Calculated properties

C14 zirconium dialuminide [P63/mmc, #194] / rVV10 / unit cell dimension a 5.296 angstrom / lattice parameter c 8.773 angstrom; vs experimental value: a = 5.282, c = 8.748 Å (Zn2Mg type)
CsCl-type FeTi / HSE06 hybrid DFT / average volume per atom 15 Å^3/atom; vs experimental value: volume 13.18 Å³/atom (diffraction)
rubidium tetrachloroaurate(III) [C2/c, #15] / HSE06+D3 / calculated lowest direct bandgap 3.29 eV
rock-salt lithium hydride / vdW-DF-cx / unit cell dimension a 4.042 angstrom; vs experimental value: a = 4.083 Å (fcc)
Fe2MnSi [Fm-3m] / DFT-LDA / formation enthalpy -0.3 eV atom⁻¹
NbN [Fm-3m] / SCAN / average volume per atom 11 Å^3/atom; vs experimental value: volume 10.52 Å³/atom (diffraction)
Ti2SnC MAX phase [P63/mmc] / revPBE+D3 / elastic modulus C33 300 GPa / elastic modulus C44 120 GPa / elastic modulus C66 105 GPa
zinc-blende BP [F-43m] / revPBE / polycrystalline shear modulus G 159 GPa / isotropic Young's modulus 357 GPa / polycrystalline Poisson's ratio ν 0.121 / elastic modulus C11 332 GPa / elastic modulus C12 69.3 GPa / elastic modulus C13 69.3 GPa; vs experimental value: shear modulus 136 GPa, Young's modulus 324 GPa, Poisson's ratio 0.15 (polycrystal, derived from nanoindentation modulus and X-ray bulk modulus), C11 354 GPa (single crystal, picosecond interferometry at room temperature), C12 100 GPa (zincblende, 298 K, Brillouin scattering)
tetragonal strontium tungsten oxide / r2SCAN meta-GGA (remark: without LO-TO splitting) / top zone-centre optical mode 933 cm-1; vs experimental value: highest zone-centre phonon 921 cm⁻¹ (room-temperature Raman scattering)
xenotime-type scandium(III) phosphate / r2SCANh / formation enthalpy -3.2 eV atom⁻¹
rubidium chlorate [R3m, #160] / r2SCAN meta-GGA (remark: the highest of several in any direction) / zone-center LO phonon frequency 1009 cm-1
ErPdBi [F-43m] / PBE+D3 / average volume per atom 24 Å^3/atom
In4(P2S6)3 [P21/c] / MS2 / formation enthalpy -0.4 eV atom⁻¹
chalcostibite copper antimony disulphide / r2SCAN meta-GGA (remark: without LO-TO splitting) / top zone-centre optical mode 340 cm-1; vs experimental value: CuSbS2 (orthorhombic chalcostibite, Pnma): highest zone-centre phonon 332 cm⁻¹ (film, Raman spectroscopy)
CsVO3 [Pbcm] / r2SCAN meta-GGA / formation enthalpy -2.5 eV atom⁻¹
AgPdI3O9 [P-1, #2] / BEEF-vdW / unit cell dimension a 7.474 angstrom / b-axis length 8.533 angstrom / lattice parameter c 8.914 angstrom / lattice angle α 62.95 degrees / lattice angle β 76.67 degrees / unit-cell parameter γ 82.86 degrees